Calculated properties

When InSiP in R3m is calculated with DFT (r2SCAN), the mean atomic volume is 23.7 Å³ per atom.
We ran DFT (PBEsol) on Cs₂SnF₆ (cesium tin fluoride) in Fm3̄m, No. 225 and found that its mean atomic volume is 21.0 Å³ per atom.
When CaRhH₆ (calcium rhodium hydride) in R3̄m, No. 166 is calculated with hybrid DFT (HSE06), the DOS near E_F (about ±0.2 eV) is 0.109 states/eV per atom.
We ran PET-OMat-S (machine-learned potential) on Co₂PtTiSi₂ (cobalt platinum titanium silicide) in P4̄m2, No. 115 and found that its elastic stiffness constant C11 is 199.0 GPa, its elastic stiffness constant C12 is 157.1 GPa, its elastic stiffness constant C13 is 127.8 GPa, its elastic stiffness constant C33 is 199.8 GPa and its elastic stiffness constant C44 is -585.3 GPa.
When CdAl₂O₄ (cadmium aluminum oxide) in P2₁/m, No. 11 is calculated with DD-r²SCANH, the computed band gap is 5.45 eV.
When C₃₈H₄₀Cl₆N₆O₂S₂ in P1̄, No. 2 is calculated with rVV10 (remark: doubtful), the lattice constant b is 9.837 Å. In experiments on it, a = 8.365, b = 10.028, c = 14.09 Å (single crystal, 173 K, single-crystal X-ray diffraction, on the paper's own axes).
We ran HSE06+D3(BJ) on Sn₃S₂Se₂Te₂ in P3m1, No. 156 (P3m1 atomic arrangement with 0% mixed pairs) and found that its DOS near E_F (about ±0.4 eV) is 0.135 states/eV per atom.
When CuSn₂O₃ (copper tin oxide) in P4mm, No. 99 (under uniaxial strain of -0.75% in the [110] direction) is calculated with rev-vdW-DF2, the mean atomic volume is 16.2 Å³ per atom.
When ZnTe (zinc telluride) (sheared by +2.25% between the [110] and [001] axes) is calculated with GLLB-SC, the effective mass of electrons is 0.09 m0. As measured, unstrained ZnTe (cubic (Td), F-43m) has an electron mass of 0.12 m_e (single crystal).
We ran DFT (r2SCAN) on intermetallic SrAg₄Zn in P6̄m2, No. 187 (+3% (0001) biaxial strain, out-of-plane dimension fixed) and found that its mean NN distance is 2.883 Å, its smallest first-neighbour distance of zinc is 2.764 Å and its longest Zn–neighbour distance in the first coordination sphere is 2.764 Å.
When SrClI in C2/m, No. 12 is calculated with r²SCAN+D3(BJ) (remark: doubtful), the orientationally averaged effective hole mass (harmonic average) is 1.613 m0.
When AsO2 in Pmna is calculated with r²SCAN+D3(BJ), the mean atomic volume is 12.9 Å³ per atom. In the lab, AsO2 (Pnma) shows a volume of 13.63 Å³/atom (diffraction).
We ran SG4 on intermetallic Nb₃Ru in Pm3̄n, No. 223 (under uniaxial strain of -1% in the [111] direction) and found that its DOS near E_F (about ±0.2 eV) is 0.716 states/eV per atom.
We ran MACE-MPA-0 (machine-learned potential) on CuHgTlTe₃ (copper mercury thallium telluride) in Cm, No. 8 and found that its isotropic shear modulus μ (Hill approximation) is 12.29 GPa, its Young's modulus (Voigt–Reuss–Hill average) is 33.19 GPa, its VRH Poisson's ratio is 0.351, its aggregate compressional wave velocity V_P is 2.769 km s⁻¹, its v_t (polycrystal) is 1.327 km s⁻¹ and its θ_D from elastic constants is 137.4 K.
We ran hybrid DFT (HSE06) on Al4ZrTi2O12 in R-3 (-3% uniaxial strain along [11-20]) and found that its computed E_g (direct) is 5.043 eV.
When PbGe₂Se₃ in P2₁/m, No. 11 is calculated with DFT (LDA), the computed band gap is 0.00 eV.